Task: estimate the SOGGA result for orthorhombic C2Si2TaTi3 [Pmm2].
Answer: volume per atom 13.4 Å3/atom

Task: estimate the GFN1-xTB (tight binding) result for monoclinic ZrMoS4 (zirconium molybdenum sulfide) [Pm] (remark: doubtful: it relaxed to a cell whose proportions differ from the given one's by over 8%).
Answer: polycrystalline shear modulus in the Voigt-Reuss-Hill approximation 19.04 GPa, Young's modulus (Voigt–Reuss–Hill average) 50.78 GPa and Poisson's ratio from the Hill-averaged bulk and shear moduli 0.334

Q: What does SevenNet-l3i5 (machine-learned potential) give for trigonal PdTe2 (palladium ditelluride) [P-3m1] (uniaxial strain ε = -1% along [11-20]) (remark: without LO-TO splitting)?
A: The top zone-centre optical mode is 157 1/cm.

Task: estimate the SCAN result for hexagonal MoVTe4 (molybdenum vanadium telluride) [P-6m2].
Answer: net spin moment 0.17 μ_B/atom

Q: What does HSE12s give for monoclinic Ca2ZrSnN4 (calcium zirconium tin nitride) [P2/m]?
A: The computed minimum direct energy gap is 2.401 eV, the harmonic mean of the directional hole effective masses is 0.461 m₀, the polycrystalline shear modulus in the Voigt-Reuss-Hill approximation is 118.8 GPa, the Young's modulus (Voigt–Reuss–Hill average) is 290.1 GPa, the Poisson's ratio from the Hill-averaged bulk and shear moduli is 0.221 and the longitudinal acoustic velocity (polycrystalline average) is 7.749 km s⁻¹.

Q: What does LDA+SOC give for rhombohedral SbSc2Te [R-3m]?
A: The density of states within about 0.2 eV of the Fermi energy is 0.557 states/eV per atom and the Fermi velocity averaged over the Fermi surface is 4.544 10⁵ m/s.

Task: estimate the HSE12 result for rhombohedral Sr4MgSe5 (strontium magnesium selenide) [R-3m] (fixed Ca4MgSe5 cell).
Answer: computed band gap 2.90 eV

Q: What does DFT (r2SCAN) give for rhombohedral CdMg3S3Te [R3m] (uniaxial ε_[11-20] = +1%, ε⊥ = 0)?
A: The static relative permittivity is 7.5.

Task: estimate the DFT (PBEsol) result for rutile vanadium dioxide [P4_2/mnm] (at 2.5 GPa).
Answer: volume per atom 9.5 Å3/atom
In the lab, VO2 (P42/mnm) at ambient pressure shows a volume of 9.77 Å³/atom (diffraction).

Task: estimate the PET-MAD-S 1.6 (machine-learned potential) result for monoclinic AgSTe2 [Cm].
Answer: lowest zone-centre optic mode frequency (negative when imaginary) -45.76 1/cm

Q: What does r2SCAN+D4 give for cubic MgLu3O (magnesium lutetium oxide) [Pm-3m]?
A: The computed band gap is 0.00 eV.

Q: What does DFT (PBEsol) give for Cs2KIn2I5 [C2/m]?
A: The avg. distance from Cs to its 6 NNs is 3.752 Å and the avg. distance from K to its 6 NNs is 3.525 Å.

Task: estimate the DFT (LDA) result for Al3PAs2 [P63mc] (-3% uniaxial strain along [1-100], other dimensions held).
Answer: computed band gap 1.22 eV

Task: estimate the DFT (PBEsol) result for AlBAs2 [R3m] (-3% uniaxial strain along [1-100], other dimensions held).
Answer: lowest zone-centre optic mode frequency (negative when imaginary) 80.11 1/cm

Q: What does DFT (PBEsol) give for In3AlP3As [Amm2] (remark: without LO-TO splitting)?
A: The top zone-centre optical mode is 397 1/cm.

Task: estimate the HSE06+D3(BJ) result for monoclinic BaBr4Sr3Te2 [Pm] (remark: doubtful).
Answer: conduction-band effective mass 0.56 m₀